DFT results

- Cs2BaF4 [I-42d]: DFT-HSE06 theoretical energy band gap 8.24 eV
- BiMgO(BO3) [Pbcn]: DFT-HSE06 theoretical energy band gap 4.23 eV
- Ca(SCN)2 (calcium thiocyanate) [C2/m]: DD-r2SCANH theoretical energy band gap 5.09 eV
- Ga4SiS4 [Pa-3]: r2SCAN+rVV10 theoretical energy band gap 2.53 eV
- Hf3HF11 [Iba2]: DFT-r2SCAN theoretical energy band gap 4.01 eV
- Ca3WO6 (tricalcium tungstate) [R3]: DFT-r2SCAN theoretical energy band gap 3.92 eV [measured: Ca3WO6 (P21/c): band gap = 3.6 eV (powder, diffuse reflectance)]
- CuCrF6 [R-3]: r2SCANh theoretical energy band gap 1.52 eV
- Rb2MgCl4 [I4/mmm]: DD-r2SCANH with spin-orbit coupling theoretical energy band gap 8.55 eV